Computed values

MgNi2O4 (I41/a), (101) surface, ending in 2 O over 3 Ni, from the bulk band edges; HSE; ionization energy 7.55 eV
monoclinic Rb2Gd4Cu4S9 (#12), (100)-oriented surface, terminated by a half layer of S over Rb; r²SCAN; tensile surface stress averaged over directions -0.2 N/m
GeO2, C migration by the interstitial mechanism, α-quartz, charge 0; CCSD(T) embedded in RPA+ (remark: this method missed its lab check); migration barrier (along [0 0 1]) 3.01 eV
rhombohedral LiTaO3, Cu diffusing interstitially, 2+ charge state, unpaired electrons: 1; HSE; migration barrier (within the (0 0 1) plane) 1.09 eV
cubic Ca3Ir4Ge4 (#217), (211)-oriented surface, terminated by Ge over 2 Ge; r²SCAN; work function 3.88 eV
trigonal AlSiAsSe (#156); r²SCAN+rVV10; calculated layer band gap 2.29 eV; calculated layer least direct gap 2.67 eV
Sr2NiReO6 (I4/m); r²SCAN; volume 12.1 Å³/atom; vs observed: volume = 12.17 Å³/atom (diffraction)
tetragonal ordered Mg0.25Cd0.75Te (#121), (001)-oriented surface, terminated by a half layer of Cd over 2 Te, from the bulk band edges; r²SCAN+rVV10; ionization energy 5.55 eV
MnB (Cmcm), dilute Ga solute; r²SCAN (remark: it replaces Mn; with a chemical potential of -0.82 eV for the replaced atom); heat of solution from its element 1.78 eV
rhombohedral CeOI2 (#160); HSE; calculated layer band gap 0.97 eV
monoclinic NiV2O6·4H2O (#15), (100)-oriented surface, terminated by O over VH, from the bulk band edges; r²SCAN+U; electron affinity 4.37 eV
scheelite-type CaWO4, W-on-Ca antisite defect (WCa); r²SCAN with HSE06 band edges; unpaired electrons (charge -2) 0.00; unpaired electrons (charge -3) 1
triclinic Ge3(PO4)F3 (#1), (1-11)-oriented surface, terminated by O (out of OF) over GeOF and, on the other side, terminated by F (out of OF) over O; r²SCAN; mean surface energy 0.28 J/m²; mean tensile surface stress averaged over directions 0.3 N/m
Cr4Al11 (P-1), (10-1) surface, ending in Al over Al and CrAl3; r²SCAN; tensile surface stress averaged over directions -0.1 N/m
2H-WSe2 (#194), Re–vacancy complex (ReW–VW); r²SCAN (remark: at or just beyond a band edge in HSE06); transition level above valence band (+1/0) -0.19 eV; transition level above valence band (-2/-3) 1.26 eV
double perovskite La2MgGeO6, substitutional Li impurity at the Mg site (LiMg), in the growth that favours it most; r²SCAN with HSE06 band edges (remark: further charges may be stable); formation energy with Fermi level in mid gap -0.75 eV
Zn0.375Mg0.625GeP2 (#122), configurationally random alloy; HSE; calculated band gap with spin-orbit coupling 2.08 eV; calculated least direct gap 2.09 eV; calculated gap bowing -0.02 eV
ZnO, Cl–vacancy complex (ClO–VO); r²SCAN; lowest energy found relative to the nearest pair (charge +3, 4.56 Å apart) -0.16 eV
HgCdO2 (C2/m), (11-1) surface, ending in O over HgCd, from the bulk band edges; r²SCAN; electron affinity 4.57 eV
triclinic ordered Hf0.875Ti0.125O2 (#1); r²SCAN; nearest neighbours (Ti–O) 1.84 Å; nearest neighbours (Hf–O) 2.01 Å
SnSiSe3 (P21/c), Al on Si's site; r²SCAN+rVV10 with HSE06 band edges (remark: further charges may be stable); transition level above valence band (0/-1) 0.26 eV; transition level below conduction band (0/-1) 1.95 eV
triclinic K2GeSe3 (#2), substitutional Ba impurity at the K site (BaK), site 2i at 0.1 0.2 0.12, in the growth that favours it most; r²SCAN+rVV10 with HSE06 band edges; formation energy with Fermi level at valence band top (charge +1) -0.93 eV; formation energy with Fermi level at valence band top (charge -1) 3.22 eV
orthorhombic Ba2ZnSb2 (#72), (010)-oriented surface, terminated by Ba over Sb, from the bulk band edges; HSE; ionization energy 3.10 eV
Co0.25Ga0.75Pt3 (#221), configurationally random alloy; r²SCAN; volume 14.8 Å³/atom